Computed values

compound, space group, functional, atomic volume [A^3/atom], observed
Sr(NO3)2, Pa-3, revPBE+D3, 13.7, volume = 13.09 Å³/atom (diffraction)
iron(II) orthosilicate (Fe2SiO4), Pnma, vdW-DF-cx, 10.5, volume = 10.98 Å³/atom (diffraction)
BaCuTeF, P4/nmm, PBE0, 23.2, -
MoPt, Pmma, PBE0, 14.9, -
AgSe2Tl, P-31m, RPBE, 35.2, volume = 28.01 Å³/atom (diffraction)
B27-titanium monoboride, -, "PET-MAD (a learned potential that was trained on r²SCAN), at its own relaxed structure and not DFT's", 10.6, volume = 10.67 Å³/atom (diffraction)
EuGeLi2S4, I-42m, hybrid DFT (HSE06), 20.8, -
B2 caesium chloride, -, vdW-DF3-opt2, 33.8, volume = 34.84 Å³/atom (diffraction)